Simulation summary

tetragonal TiSnO3 in P4mm, #99; DFT (PBEsol); bulk modulus: 76 GPa [expt.: TiSnO3 (R-3): bulk modulus = 23 GPa (synchrotron powder diffraction in a diamond anvil cell to 19 GPa)]